lanthanum yttrium tantalum oxide (LaYTa₂O₈) (#5) by PBEsol -> computed widest DOS gap near the Fermi level EF 3.914 eV, computed highest occupied to lowest unoccupied eigenvalue gap 3.914 eV
indium gallium aluminum nitride (InGaAl₂N₄) (#8), Mg substituting for Al (Mg_Al) (site 2 of 4), 1 in 8 by HSE06 -> computed widest DOS gap near the Fermi level EF 2.601 eV, computed highest occupied to lowest unoccupied eigenvalue gap 0.000 eV
cesium palladium platinum carbide (Cs₄PdPtC₄) (#164), Ag substituting for Pd (Ag_Pd), 1 in 4 by SCAN -> computed widest DOS gap near the Fermi level EF 1.318 eV, computed highest occupied to lowest unoccupied eigenvalue gap 0.000 eV
Al₄As₃Sb (#8), neutral Al vacancy (V_Al) (site 2 of 4), under +1.2% of biaxial strain in the (10-10) plane (on the ordered crystal's own axes), 32-atom cell by HSE06 (remark: doubtful: the moment doesn't fit the electron count, so bands are partly filled on this k-mesh) -> computed widest DOS gap near the Fermi level EF 0.726 eV, computed highest occupied to lowest unoccupied eigenvalue gap 0.000 eV, net magnetic moment of the simulation cell (spin only) 2 Bohr magnetons, largest single-site spin moment (m_max) 0.270 Bohr magnetons
MoS2, sheet by PBE -> computed widest DOS gap near the Fermi level EF 1.663 eV, computed highest occupied to lowest unoccupied eigenvalue gap 1.663 eV
ReSTe (I-4m2), neutral S vacancy, 24-atom cell by PBE0 (remark: doubtful: the moment doesn't fit the electron count, so bands are partly filled on this k-mesh) -> computed widest DOS gap near the Fermi level EF 0.280 eV, computed highest occupied to lowest unoccupied eigenvalue gap 0.000 eV, net magnetic moment of the simulation cell (spin only) 1.5 Bohr magnetons, largest single-site spin moment (m_max) 0.656 Bohr magnetons
chalcopyrite MgSiP₂, neutral P vacancy (V_P), 32-atom cell by PBEsol -> computed widest DOS gap near the Fermi level EF 0.415 eV, computed highest occupied to lowest unoccupied eigenvalue gap 0.000 eV [expt.: undoped MgSiP2 (chalcopyrite, I-42d): band gap 2.34 eV (UV-vis-NIR transmittance)]
Al₂Ga₄P₃As₃ (#156), Ge substituting for P (Ge_P) (site 3 of 3), 1 in 9 by rSCAN -> computed widest DOS gap near the Fermi level EF 1.181 eV, computed highest occupied to lowest unoccupied eigenvalue gap 0.000 eV
double perovskite AlLiNa₂H₆, Ag substituting for Li (Ag_Li), 1 in 4 by LDA (VWN) -> computed widest DOS gap near the Fermi level EF 0.905 eV, computed highest occupied to lowest unoccupied eigenvalue gap 0.905 eV
potassium gold sulfide (KAuS) (#63), neutral S vacancy (V_S), 24-atom cell by HSE06@PBE -> computed widest DOS gap near the Fermi level EF 2.973 eV, computed highest occupied to lowest unoccupied eigenvalue gap 2.973 eV
Pb₂RbPBr₂ (#187) by HSE06 -> computed widest DOS gap near the Fermi level EF 0.690 eV, computed highest occupied to lowest unoccupied eigenvalue gap 0.690 eV
ferruccite (NaBF₄) by HSE06@PBE -> computed widest DOS gap near the Fermi level EF 10.32 eV, computed highest occupied to lowest unoccupied eigenvalue gap 10.32 eV
tetragonal perovskite TiPbO₃ by rev-vdW-DF2 -> computed widest DOS gap near the Fermi level EF 1.696 eV, computed highest occupied to lowest unoccupied eigenvalue gap 1.696 eV
Ga4Se3S (P3m1), neutral S-on-Se antisite (site 2 of 3), under +2% of biaxial strain in the (0001) plane, 32-atom cell by HSE06+D3(BJ) (remark: doubtful) -> computed widest DOS gap near the Fermi level EF 1.327 eV
Ga₂SbP (#115) by mBJ -> computed widest DOS gap near the Fermi level EF 0.940 eV, computed highest occupied to lowest unoccupied eigenvalue gap 0.940 eV
SnGeSSe (#160) by PBE0 -> computed widest DOS gap near the Fermi level EF 1.252 eV, computed highest occupied to lowest unoccupied eigenvalue gap 1.252 eV
SiGe (#1), Bi substituting for Ge (Bi_Ge) (site 4 of 4), 1 in 16 by PBE -> computed widest DOS gap near the Fermi level EF 0.303 eV, computed highest occupied to lowest unoccupied eigenvalue gap 0.000 eV [expt.: Si0.5Ge0.5 (alloy, amorphous): optical gap 1.43 eV (film, hydrogenated a-Si,Ge:H, about 50 at.% Ge, magnetron sputtered, Tauc plot)]
2H-SiC (#186), under -0.75% of biaxial strain in the (0001) plane by PBEsol -> computed widest DOS gap near the Fermi level EF 2.025 eV, computed highest occupied to lowest unoccupied eigenvalue gap 2.025 eV [expt.: unstrained SiC (2H, P63mc): band gap 3.2 eV]
CuGaW2O8 (P2) by PBE0 -> computed widest DOS gap near the Fermi level EF 2.258 eV, computed highest occupied to lowest unoccupied eigenvalue gap 2.258 eV
Zn₆S₅Se (#1) by PBE -> computed widest DOS gap near the Fermi level EF 1.759 eV, computed highest occupied to lowest unoccupied eigenvalue gap 1.759 eV
gallium aluminum antimonide (GaAlSb₂) (#160), Si substituting for Sb (Si_Sb) (next to 3 Al and 1 Ga), 1 in 14 by PBE -> computed widest DOS gap near the Fermi level EF 0.224 eV, computed highest occupied to lowest unoccupied eigenvalue gap 0.000 eV
SnSiO4 (Cmmm), F substituting for O (3-fold site), 1 in 16 by PBE -> computed widest DOS gap near the Fermi level EF 0.964 eV, computed highest occupied to lowest unoccupied eigenvalue gap 0.000 eV
SnPb₄Se₂Te₃ (#8), neutral Pb vacancy (V_Pb) (site 2 of 4), 30-atom cell by r²SCAN -> computed widest DOS gap near the Fermi level EF 1.025 eV, computed highest occupied to lowest unoccupied eigenvalue gap 0.000 eV
diamond cubic Si (Fd-3m), neutral O interstitial, 32-atom cell by HSE06 -> computed widest DOS gap near the Fermi level EF 1.169 eV, computed highest occupied to lowest unoccupied eigenvalue gap 1.169 eV [expt.: undoped Si (cubic, Fd-3m): band gap 1.11 eV]
indium gallium zinc oxide (InGaZnO₄) (#160), F substituting for O (F_O) (next to 1 Ga and 3 Zn), 25% F by PBE -> computed widest DOS gap near the Fermi level EF 0.877 eV, computed highest occupied to lowest unoccupied eigenvalue gap 0.000 eV [expt.: undoped InGaZnO4 (phase not stated): band gap 3.4 eV]
InGaMgO4 (R3m), Cd substituting for In, 1 in 4 by HSE06 -> computed widest DOS gap near the Fermi level EF 2.733 eV, computed highest occupied to lowest unoccupied eigenvalue gap 0.000 eV, net magnetic moment of the simulation cell (spin only) 1 Bohr magnetons, largest single-site spin moment (m_max) 0.200 Bohr magnetons
Ge₂Si₃ (#44) by optB88-vdW -> computed widest DOS gap near the Fermi level EF 0.520 eV, computed highest occupied to lowest unoccupied eigenvalue gap 0.520 eV
Li₃Cl₂Br (#156), Se substituting for Br (Se_Br) (site 2 of 2), 1 in 8 by LDA -> computed widest DOS gap near the Fermi level EF 3.448 eV, computed highest occupied to lowest unoccupied eigenvalue gap 0.000 eV
GaP (I-4m2), Ge substituting for Ga, under +1.2% of biaxial strain in the (001) plane, 1 in 16 by PBEsol -> computed widest DOS gap near the Fermi level EF 0.942 eV, computed highest occupied to lowest unoccupied eigenvalue gap 0.000 eV [expt.: undoped GaP (zinc blende, F-43m): band gap 2.34 eV (10 K)]
Hf2S3Se (P3m1) by r²SCANh -> computed widest DOS gap near the Fermi level EF 1.483 eV, computed highest occupied to lowest unoccupied eigenvalue gap 1.483 eV
GeSn₃Si₂N₈ (#5), neutral Si antisite on the Sn site (Si_Sn) (site 2 of 2), 28-atom cell by HSE06 -> computed widest DOS gap near the Fermi level EF 2.590 eV, computed highest occupied to lowest unoccupied eigenvalue gap 2.590 eV
copper iron tin sulfide (Cu₂FeSnS₄) (#42) by r²SCAN+rVV10 -> computed widest DOS gap near the Fermi level EF 0.521 eV, computed highest occupied to lowest unoccupied eigenvalue gap 0.521 eV [expt.: Cu2FeSnS4 (tetragonal stannite, I-42m): band gap 1.39 eV (powder, UV-Vis-NIR absorption)]